Task: estimate the hybrid DFT (HSE06) result for BrCl5Li2Sn2 [#1].
Answer: lowest optical phonon at the zone centre (negative if imaginary) 37.89 cm⁻¹

Task: estimate the hybrid DFT (HSE06) result for Cd2HgMgSSe3 [#6].
Answer: lowest optical phonon at the zone centre (negative if imaginary) 28.07 cm⁻¹

Task: estimate the hybrid DFT (HSE06) result for AuGa2LaZn [#119].
Answer: lowest optical phonon at the zone centre (negative if imaginary) 42.82 cm⁻¹

Q: What does PET-MAD-S 1.6 (machine-learned potential) give for AuMoV2 [#123] (using the Ti2MoAu cell parameters)?
A: The lowest optical phonon at the zone centre (negative if imaginary) is 91.94 cm⁻¹.

Q: What does DFT (PBEsol) give for AcK2SbTe4 [#10]?
A: The lowest optical phonon at the zone centre (negative if imaginary) is 33.79 cm⁻¹, the mean electronic relative permittivity is 8.658 and the long-wavelength refractive index (mean over directions) is 2.942.

Task: estimate the DFT (PBEsol) result for Bi2Mn2Sr [#164] (remark: not the ground state).
Answer: lowest optical phonon at the zone centre (negative if imaginary) 41.38 cm⁻¹

Task: estimate the DFT (r2SCAN) result for CaMg2Bi2 [P-3m1] (-0.75% biaxial strain in the (0001) plane).
Answer: lowest optical phonon at the zone centre (negative if imaginary) 59.29 cm⁻¹, mean lattice thermal conductivity at 300 K 4.971 W/(m K), lattice thermal conductivity across the c axis at 300 K 4.968 W/(m K), lattice thermal conductivity along the c axis at 300 K 4.979 W/(m K) and mean lattice thermal conductivity at 300 K with a single isotope of each element 5.001 W/(m K)
In the lab, unstrained CaMg2Bi2 (P-3m1) shows a thermal conductivity of 2.91 W/(m K) (polycrystal, 295 K, less the electrons' part, measured total less Wiedemann-Franz electronic part). In the lab, unstrained CaMg2Bi2 (P-3m1) shows a thermal conductivity of 2.9 W/(m K) (polycrystal, 302 K, less the electrons' part).

Q: What does SevenNet-0 (machine-learned potential) give for CdHgMg2Te4 [#6]?
A: The lowest optical phonon at the zone centre (negative if imaginary) is 21.76 cm⁻¹.

Q: What does rVV10 give for MoO4Zn [#88]?
A: The lowest optical phonon at the zone centre (negative if imaginary) is -41.35 cm⁻¹.

Task: estimate the DFT (r2SCAN) result for kotulskite (PdTe) [#194] (-2.25% axial strain in the [0001] direction).
Answer: lowest optical phonon at the zone centre (negative if imaginary) 65.55 cm⁻¹

Q: What does hybrid DFT (HSE06) give for AgF6GaRb [#5]?
A: The lowest optical phonon at the zone centre (negative if imaginary) is 34.00 cm⁻¹.

Q: What does DFT (PBEsol) give for FeMn2Ti3 [#123]?
A: The lowest optical phonon at the zone centre (negative if imaginary) is 112.0 cm⁻¹.

Q: What does MACE-MPA-0 (machine-learned potential) give for Al3CuPt2 [#164]?
A: The lowest optical phonon at the zone centre (negative if imaginary) is 48.05 cm⁻¹.

Task: estimate the DFT (PBEsol) result for Li3MoO3F3 [R3] (-2% biaxial strain in the (0001) plane).
Answer: lowest optical phonon at the zone centre (negative if imaginary) 160.2 cm⁻¹, mean electronic relative permittivity 3.053, long-wavelength refractive index (mean over directions) 1.747 and birefringence (extraordinary less ordinary index) -0.143

Task: estimate the DFT (PBEsol) result for BiGaIn5P5 [#25].
Answer: lowest optical phonon at the zone centre (negative if imaginary) 14.39 cm⁻¹, mean lattice thermal conductivity at 300 K 4.095 W/(m K) and mean lattice thermal conductivity at 300 K with a single isotope of each element 4.124 W/(m K)

Q: What does PET-MAD-S 1.6 (machine-learned potential) give for CSi [#44] (4 GPa)?
A: The lowest optical phonon at the zone centre (negative if imaginary) is 334.5 cm⁻¹, the mean lattice thermal conductivity at 300 K is 247.6 W/(m K) and the mean lattice thermal conductivity at 300 K with a single isotope of each element is 266.0 W/(m K).
When CSi (phase not stated) at ambient pressure is measured, the thermal conductivity is 4.9 W/(cm K) (300 K).

Q: What does r²SCAN+D3(BJ) give for Br6MgSn [#148] (-1.5% biaxial strain parallel to (0001))?
A: The lowest optical phonon at the zone centre (negative if imaginary) is 56.45 cm⁻¹, the mean electronic relative permittivity is 4.574 and the long-wavelength refractive index (mean over directions) is 2.139.

Q: What does DFT (PBEsol) give for CMgN2 [#166] (+0.75% [11-20]/[1-100] shear strain)?
A: The lowest optical phonon at the zone centre (negative if imaginary) is 253.4 cm⁻¹, the mean electronic relative permittivity is 3.420 and the long-wavelength refractive index (mean over directions) is 1.849.

Task: estimate the DFT (r2SCAN) result for Ga2O5Zn2 [#160] (+3% biaxial strain parallel to (10-10)).
Answer: lowest optical phonon at the zone centre (negative if imaginary) 59.82 cm⁻¹

Task: estimate the PET-OMAD-S (machine-learned potential) result for HgMgS2 [#156].
Answer: lowest optical phonon at the zone centre (negative if imaginary) 41.08 cm⁻¹, mean lattice thermal conductivity at 300 K 2.913 W/(m K), lattice thermal conductivity across the c axis at 300 K 3.608 W/(m K), lattice thermal conductivity along the c axis at 300 K 1.523 W/(m K) and mean lattice thermal conductivity at 300 K with a single isotope of each element 2.952 W/(m K)

Task: estimate the DFT (r2SCAN) result for GeMg2N4Pb [#31].
Answer: lowest optical phonon at the zone centre (negative if imaginary) 78.59 cm⁻¹

Task: estimate the MACE-MPA-0 (machine-learned potential) result for Ge2HfTa2Zr [#107].
Answer: lowest optical phonon at the zone centre (negative if imaginary) 84.91 cm⁻¹

Q: What does DFT (PBEsol) give for Cd5S4Se [#82]?
A: The lowest optical phonon at the zone centre (negative if imaginary) is 52.91 cm⁻¹.

Task: estimate the DFT (r2SCAN) result for TaIrNi [Imm2].
Answer: lowest optical phonon at the zone centre (negative if imaginary) 122.9 cm⁻¹